CeLi₂S₃ (C2/c)
functional: r2SCAN
elastic constant C11: 63.9 GPa
elastic constant C12: 29.5 GPa
elastic constant C13: 26.6 GPa
elastic constant C22: 80.0 GPa
elastic constant C23: 32.8 GPa
elastic constant C33: 98.2 GPa

Li2CoBr4 (P2/m)
functional: r²SCAN+U
electric field gradient Vzz at Co: 8.03 ×10²¹ V/m²
Co quadrupolar asymmetry parameter ηQ: 0.23
magnitude of CQ(Co): 81.5 MHz
highest-frequency Co NQR line: 17.4 MHz

NiScLaP₂ (P6₃mc)
functional: r2SCAN
5d-projected electron count per La site in the occupied bands: 2.1
4f-projected electron count per La site in the occupied bands: 0.2
EF-referenced center of mass of the occupied La 4f partial DOS: -2.14 eV
3d-projected electron count per Sc site in the occupied bands: 1.8
EF-referenced center of mass of the occupied Sc 3d partial DOS: -2.86 eV
3d-projected electron count per Ni site in the occupied bands: 8.9

LaIrSiP (P4/nmm)
functional: r2SCAN
electric field gradient Vzz at P: 4.06 ×10²¹ V/m²
P quadrupolar asymmetry parameter ηQ: 0.00

GaMnIr₂ (P4/mmm)
functional: r2SCAN
5d-projected electron count per Ir site in the occupied bands: 8.1
EF-referenced center of mass of the occupied Ir 5d partial DOS: -3.24 eV
3d-projected electron count per Mn site in the occupied bands: 5.5
EF-referenced center of mass of the occupied Mn 3d partial DOS: -3.00 eV
4s-projected electron count per Ga site in the occupied bands: 1.1
EF-referenced center of mass of the occupied Ga 4s partial DOS: -8.27 eV

PaLi₂Rb₂Se₄ (C2/m)
functional: r²SCAN+rVV10
n-type DOS effective mass: 10 m_0
300 K effective density of conduction-band states NC: 8.4e+20 per cm³
spacing of the two lowest conduction bands in the spin channel of the CBM: 0.11 eV
hole density-of-states effective mass: 25 m_0
effective density of states for holes at T = 300 K: 3.1e+21 per cm³
energy separation to the next valence band of the same spin: 1.66 eV

IrCuS₂ (C2/m)
functional: r2SCAN
convex hull distance ΔE_hull: 79 meV/atom
E_coh: 4.59 eV atom⁻¹
ρ: 7.96 g/cm3
SOC-corrected formation energy: -0.355 eV atom⁻¹

Rh₆CaGe₃Si (P-6m2)
functional: r2SCAN
remark: metallic, and in good metals electrons carry most of the heat
bulk-to-shear modulus ratio: 2.24
longitudinal sound velocity: 5.80 km s⁻¹
transverse elastic wave velocity vt: 3.07 km s⁻¹
mean sound velocity vm: 3.43 km s⁻¹
Debye temperature θD: 413 K
minimal lattice thermal conductivity (k_min): 1.1 W/m-K

FrIn3I8 (P-3m1)
functional: r²SCAN+rVV10
heat of formation: -0.72 eV atom⁻¹

Y2TeO6 (P21/c)
functional: r2SCAN
volume per atom: 13.9 Å³/atom
expt.: Y2TeO6 (P212121): volume 13.08 Å³/atom (293 K, diffraction)

Sn₂AuCu (P-3m1)
functional: r2SCAN
first-neighbor distance r(Cu–Au): 2.64 angstrom
first-neighbor distance r(Cu–Sn): 2.73 angstrom

Ta₂ZrP (Cmcm)
functional: r2SCAN
heat of formation: -0.82 eV atom⁻¹

Sr2SnBiAs (P21/m)
functional: r²SCAN shifted to the HSE06 gap + SOC
calculated absorption threshold measured from the band-gap energy: 0.43 eV
lowest photon energy with direct absorption coefficient α_dir ≥ 10 μm⁻¹: 1.48 eV
direct optical absorption coefficient α at λ = 589 nm: 31 per μm
η_max of an ideal 0.5 μm thick solar cell (direct transitions only): 2.5 %

CuIr₃ (C2/m)
functional: r2SCAN
mean atoms-in-molecules (AIM) basin volume for Ir: 14.9 Å^3
mean atoms-in-molecules (AIM) basin volume for Cu: 9.9 Å^3

TlAu₂Fr₂ (C2/c)
functional: r2SCAN
ρλ along the worst axis: 83.0 ×10⁻¹⁶ Ω m²

SnV₆P (Pm-3)
functional: r2SCAN
DOS at the Fermi level (SOC included): 0.84 per eV per atom

In₃PdRhTi₃ (P-6)
functional: r2SCAN
bandwidth of hyperbolic dispersion: 0.00 eV
average interband ε₂ between 800 and 2500 nm: 44

Pt₃Sr (R-3m)
functional: r2SCAN
heat of formation: -0.78 eV atom⁻¹

Au₅Cu₄Ta (P4/mmm)
functional: r2SCAN
average Ta Bader charge: 1.17 e
average Cu Bader charge: 0.35 e
average Au Bader charge: -0.51 e

Ag6ZnGa2 (C2/m)
functional: r2SCAN
4p-projected electron count per Ga site in the occupied bands: 2.6
EF-referenced center of mass of the occupied Ga 4p partial DOS: -3.70 eV

PuPaNaS₄ (Imma)
functional: r²SCAN+rVV10
volume per atom: 28.1 Å³/atom

ZnTaZr₂ (P4/mmm)
functional: r2SCAN
partial DOS of Zr 4d states at EF per eV and Zr atom: 0.97
partial DOS of Ta 5d states at EF per eV and Ta atom: 1.27
partial DOS of Zn 3d states at EF per eV and Zn atom: 0.018

C13H18N4S (P-1)
functional: r²SCAN+rVV10
heat of formation: -0.04 eV atom⁻¹

AgCuYLa (P4mm)
functional: r2SCAN
ρλ along the worst axis: 18.2 ×10⁻¹⁶ Ω m²